compound	space group	case	method	VBM depth below vacuum [eV]	observed
β-Sn3N4(0001) surface	-	6.9 Å film	PBEsol+D3	5.7	Sn3N4 (Fd-3m): ionisation energy = 5.9 eV (film)
SnSiO4(100) surface	#82	10.5 Å film	PBE+D3(BJ)	8.1	-